According to DFT (PBE), AuMg3 [P63/mmc, No. 194] (+0.8% biaxial strain in the (0001) plane) has a DOS within ~0.2 eV of EF of 0.315 states/eV per atom, a strain energy per atom of 1.167 meV atom⁻¹ and a half-trace of the in-plane stress tensor (compression negative) of 1.116 GPa.

At the RPBE level, bcc In shows an average volume per atom of 29.2 Å³/atom. When In (I4/mmm) is measured, the volume is 25.49 Å³/atom (diffraction).

According to PBE+D3(BJ), ordered MoSe0.25Te1.75 [Pm, No. 6] has a DOS within ~0.4 eV of EF of 0.357 states/eV per atom.

At the MACE-MPA-0 (machine-learned potential) level, ordered CoGe0.25Si0.75 [R3, No. 146] (+1% uniaxial strain along [0001]) shows a lowest q = 0 optical phonon frequency ν_opt (minus sign if imaginary) of 160.7 cm⁻¹.